Formula & Space group & observed & Theory & Theoretical band-gap energy [eV] \\
\hline
PbSCl & C2/m & - & DFT-HSE06 & 2.1 \\
Rb$_{5}$CmO$_{4}$ & Pmmn & - & DFT-HSE06 & 2.5 \\
Na3PaHf2S6 & C2/m & - & DFT-HSE06 & 0.0 \\
BaYb(CN2)Cl2 & Cm & - & DFT-r2SCAN & 0.8 \\
MnI2 & P-3m1 & MnI2 (P-3m1): band gap = 4.4 eV (film, 1 layer, scanning tunnelling microscopy and spectroscopy) & DFT-HSE06 & 3.3 \\
BeZn$_{3}$Se$_{4}$ & I$\bar{4}$2m & - & DFT-HSE06 & 3.0 \\
ZrCaCl$_{6}$ & P$\bar{3}$1c & - & DFT-HSE06 & 4.8 \\
CsGeAt$_{3}$ & R3m & - & DFT-HSE06 & 0.8 \\
SrMgSn2 & Pnma & - & DFT-HSE06 & 0.0 \\
Na2SrCoV2O8 & P21/c & - & r²SCAN+U & 2.9 \\
TiP2S8 & P-4n2 & - & DFT-HSE06 & 2.0 \\
Ga$_{3}$GdCaO$_{7}$ & Cmm2 & - & DFT-r2SCAN & 3.9 \\